compound & symmetry & system & theory & remark & calculated E$_g$ [eV] & observed \\
\hline
PbHfO3 & R-3 & - & DD-RSH-CAM & - & 4.62 & PbHfO3 (perovskite, Pbam): band gap 3.4 eV (optical measurement) \\
Cd4MgS5 & I-4m2 & - & hybrid DFT (HSE06) & - & 2.44 & - \\
cubic Cs$_2$NaIrCl$_6$ & Fm$\bar{3}$m, #225 & -0.8% uniaxial strain along [110] & DFT (r2SCAN) & - & 1.93 & - \\
Mo3Ag & Cmmm & - & DFT (r2SCAN) & - & 0.00 & - \\
monoclinic C$_2$F$_6$S & P2$_1$/m, #11 & at 4 GPa & PBEsol+D3(BJ) & - & 4.51 & - \\
MgCN2 & R-3m & +2.25% biaxial strain in the (0001) plane & HSE12 & - & 5.68 & - \\
tetragonal AgCuAl$_4$ & P4/mcc, #124 & - & rev-vdW-DF2 & - & 0.00 & - \\
orthorhombic WRuAl$_2$ & Amm2, #38 & on the lattice of WRuIr2 & hybrid DFT (HSE06) & - & 0.00 & - \\
tetragonal LaRhAs & I4$_1$md, #109 & -2.25% biaxial strain in the (001) plane, other dimensions held & hybrid DFT (HSE06) & - & 0.00 & - \\
orthorhombic ordered Mg$_{0.25}$Hg$_{0.75}$Te & Amm2, #38 & - & hybrid DFT (HSE06) & - & 0.52 & - \\
Au3Zn & P-6m2 & - & DFT (r2SCAN) & - & 0.00 & - \\
trigonal CoPdAg$_2$In & P3m1, #156 & - & DFT (LDA) & - & 0.00 & - \\
tetragonal BeSe & P4$_2$/mnm, #136 & - & hybrid DFT (HSE06) & - & 3.78 & BeSe (adamantine, F-43m): band gap 4.3 eV (300 K) \\
wurtzite-stannite Ag$_2$ZnSiS$_4$ & - & - & DD-RSH-CAM & - & 3.04 & Ag2ZnSiS4 (monoclinic, Pc): band gap 3.28 eV (direct) \\
Ir5Co3 & P4/mmm & - & HISS & doubtful: the cell isn't fully relaxed & 0.00 & - \\
monoclinic ordered K$_{0.4}$Na$_{0.6}$H & C2/m, #12 & - & hybrid DFT (HSE06) & - & 4.26 & - \\
cubic ordered Mg$_{0.75}$Hg$_{0.25}$Te & P$\bar{4}$3m, #215 & - & revPBE0 & - & 2.66 & - \\
trigonal Cd$_2$Hg$_4$STe$_5$ & P3m1, #156 & - & PBE0 & - & 0.49 & - \\
cubic ScNi$_5$ & F$\bar{4}$3m, #216 & +1.6% biaxial strain in the (111) plane & DFT-PBEsol & - & 0.00 & - \\
rhombohedral Al$_2$Cu$_3$Ge & R$\bar{3}$m, #166 & - & hybrid DFT (HSE06) & - & 0.00 & - \\
CaCu5-type SrPt$_5$ & - & - & BEEF-vdW & - & 0.00 & - \\
Pb2CuS3 & Immm & - & HSE12 & - & 0.00 & - \\
CaCuSiGe2 & I4mm & - & MS0 & - & 0.00 & - \\
monoclinic Y$_4$Te$_3$SeF$_4$ & Cm, #8 & - & hybrid DFT (HSE06) & - & 1.35 & - \\